DFT results

- HgCd₂SeTe₂ in #8: LAK (remark: doubtful: it includes the strain energy of another functional's geometry) formation energy from the elements -0.5 eV per atom
- GaNiMo in #107: MACE-MPA-0 (machine-learned potential) softest optical mode frequency at q = 0 (negative if unstable) 123.5 1/cm
- Ga₂InN₂As in #44, under biaxial strain of +0.75% in the (001) plane: r²SCAN+D4 D(E) averaged from about 0.2 eV below to about 0.2 eV above E_F 0.099 states/eV per atom
- MoGeO₂ in #166, -2% [11-20] uniaxial strain: WC computed band-gap energy 0.0 eV
- Cu₃YP in #107: PET-OMAD-S (machine-learned potential) elastic modulus C44 59.70 GPa, Poisson's ratio (Voigt–Reuss–Hill average) 0.302, longitudinal sound speed in the polycrystalline material 5.193 km s⁻¹, aggregate shear-wave velocity V_S 2.768 km s⁻¹, Debye temperature from elastic constants 375.0 K
- TiZr₃Se₂Te₆ in #10: HSE06+D3(BJ) volume per atom 26 Å³ per atom
- CrLiO₂ in #63: DFT (PBEsol) volume per atom 9 Å³ per atom; vs experiment: CrLiO2 (R-3m): volume = 8.76 Å³/atom (diffraction)
- TiIr7 in Fm-3m: SevenNet-l3i5 (machine-learned potential) longitudinal sound speed in the polycrystalline material 5.071 km s⁻¹, aggregate shear-wave velocity V_S 2.525 km s⁻¹, Debye temperature from elastic constants 346.6 K
- GaZr₂C in #12: PET-OMAD-S (machine-learned potential) volume per atom 16 Å³ per atom
- RbKZnSn in P21/m, +3.6% biaxial strain in the (001) plane, other dimensions held: CHGNet 0.3.0+D3(BJ) (machine-learned potential) (remark: doubtful: it relaxed to a cell whose proportions differ from the given one's by over 8%) softest optical mode frequency at q = 0 (negative if unstable) -62.76 1/cm
- Ru2Si in P-62m: DFT (PBEsol) volume per atom 13 Å³ per atom
- NiCu3 in Pm-3m: DFT (r2SCAN) (remark: without LO-TO splitting) ω_max(Γ) 270 1/cm
- Mg5S3Se2 in Cm: DFT (r2SCAN) distance from magnesium to the closest atom in its first coordination shell 2.449 Å, maximum first-shell bond length around magnesium 2.572 Å
- Zn₃CaO₄ in #221: DFT (PBEsol) hole effective mass (harmonic mean over directions) 0.829 m₀, modulus of rigidity (Hill average) 78.66 GPa, VRH Young's modulus 202.6 GPa, frequency of the highest optical mode at Γ in the computed cell 570.0 1/cm, Poisson's ratio (Voigt–Reuss–Hill average) 0.288, longitudinal sound speed in the polycrystalline material 6.749 km s⁻¹
- AgPtIn₂ in #123: HISS computed band-gap energy 0.0 eV
- GaIn₅As₂Sb₄ in #5, under biaxial strain of +4.5% in the (001) plane: DFT (r2SCAN) E(ε) − E(0) 31.85 meV atom⁻¹, average of the two in-plane principal stresses (tension taken as positive) 3.415 GPa
- CuCo₂SrO₄ in #123: hybrid DFT (HSE06) (remark: doubtful: the cell isn't fully relaxed) magnetic moment 0.9 Bohr magnetons per atom
- HfSSe in P3m1, -1% biaxial strain in the (0001) plane: HSE12s computed minimum direct band gap 1.816 eV
- HfAl5 in Cmmm: vdW-DF-cx formation energy from the elements -0.2 eV per atom
- Mo₂MgO₄ in #227, external pressure of 6 GPa: hybrid DFT (HSE06) softest optical mode frequency at q = 0 (negative if unstable) -724.5 1/cm
- PtPd₂V in #123: hybrid DFT (HSE06) D(E) averaged from about 0.2 eV below to about 0.2 eV above E_F 0.419 states/eV per atom, spin polarisation near the Fermi level 29.81 %, modulus of rigidity (Hill average) 87.64 GPa, VRH Young's modulus 226.2 GPa, elastic modulus C11 248.2 GPa, elastic modulus C12 150.2 GPa
- Ag₃PO₄ in #164, +0.5% [11-20] uniaxial strain: hybrid DFT (HSE06) volume per atom 15 Å³ per atom; vs experiment: unstrained Ag3PO4 (P-43n): volume = 13.68 Å³/atom (diffraction)
- Pb2SeTe in Pmm2: HISS (remark: without LO-TO splitting) ω_max(Γ) 98 1/cm
- PdAl2 in Fm-3m, +2.25% shear strain between [110] and [001]: hybrid DFT (HSE06) (remark: without LO-TO splitting) ω_max(Γ) 279 1/cm
- TaB₂ in #141: vdW-DF3-opt2 D(E) averaged from about 0.2 eV below to about 0.2 eV above E_F 0.305 states/eV per atom
- TaGaO₄ in #65: DFT (PBEsol) (remark: without LO-TO splitting) ω_max(Γ) 818 1/cm
- tetragonal VLaO₄ in #141: vdW-DF-cx computed band-gap energy 3.0 eV; vs experiment: VLaO4 (monoclinic monazite, P21/c): band gap = 3.4 eV (powder, 300 K, diffuse reflectance)
- ZnMgSi₂P₄ in #8: DFT (LDA) formation energy from the elements -0.3 eV per atom
- ZnMgO₂ in #115: HSE06@PBE computed band-gap energy 3.7 eV; vs experiment: ZnMgO2 (alloy, P63mc): band gap = 4.5 eV (film)
- hcp Co in P63/mmc, +3% shear strain between [1-100] and [0001]: DFT (PBEsol) D(E) averaged from about 0.2 eV below to about 0.2 eV above E_F 0.851 states/eV per atom, average Fermi velocity 3.451 10⁵ m/s, spin polarisation near the Fermi level -62.07 %, maximum atom-resolved spin moment 1.634 μB, E(ε) − E(0) 3.384 meV atom⁻¹, shearing stress (τ) 3.398 GPa; vs experiment: unstrained Co (P63/mmc): ordered moment = 1.71 μB (powder, for Co)
- Ga₂Li₂ScCa in #164, under biaxial strain of +3% in the (0001) plane: hybrid DFT (HSE06) computed band-gap energy 0.0 eV
- Ru₆Hf₂B in #225: DFT (PBEsol) softest optical mode frequency at q = 0 (negative if unstable) 85.29 1/cm, electron-phonon mass enhancement parameter λ 1.059, electron mean free path λ (300 K) 2.650 nm